PBE+D3(BJ) gives black As a V/N of 21.7 Å³/atom. Experimentally, it has a volume of 22.43 Å³/atom (diffraction).
r²SCAN predicts that CaZn3F8 [Pm-3m, cubic] has a V/N of 11.1 Å³/atom.
GGA-PBE gives Al3InSb2As2 [Cmm2, orthorhombic] a V/N of 28.2 Å³/atom.
SevenNet-l3i5 (machine-learned potential) gives Be2Si2As3P [Pm, monoclinic] a V/N of 18.8 Å³/atom.
GGA-PBEsol gives TiWAl [Fmm2, orthorhombic] a V/N of 15.6 Å³/atom.
PET-OMat-S (machine-learned potential) predicts that PtAu3Ag [P1, triclinic] has a V/N of 17.3 Å³/atom.
PBE+D3 gives SnGe [P6_3mc, hexagonal] a V/N of 30.0 Å³/atom.
Vashishta (force field) predicts that alpha-cristobalite SiO2 [P4_12_12, tetragonal] has a V/N of 13.5 Å³/atom. In the lab, it shows a volume of 14.35 Å³/atom (diffraction).
PET-OMat-S (machine-learned potential) gives ilmenite-type MnNiO3 (remark: not the ground state) a V/N of 9.9 Å³/atom.
GGA-PBEsol gives Cs2SnCl6 [I4/mmm, tetragonal] a V/N of 30.6 Å³/atom. When Cs2SnCl6 (Fm-3m) is measured, the volume is 30.78 Å³/atom (diffraction).
GGA-PBEsol gives TiNbSi4 [Amm2, orthorhombic] a V/N of 14.3 Å³/atom.
GGA-PBE predicts that Mg [Im-3m] has a V/N of 22.9 Å³/atom. In experiments on Mg (P63/mmc), the volume is 23.24 Å³/atom (diffraction).
PET-OMat-S+D3(BJ) (machine-learned potential) predicts that BiSb3Se2Te4 [Pm, monoclinic] has a V/N of 30.4 Å³/atom.
DFT-LDA gives BaSrZrTiO6 [F-43m] a V/N of 12.9 Å³/atom.
PET-OMat-S (machine-learned potential) predicts that MgZnTe2 [P3m1, trigonal] has a V/N of 32.1 Å³/atom.
GGA-PBEsol gives Nb6AlGa [Pm-3, cubic] a V/N of 16.9 Å³/atom.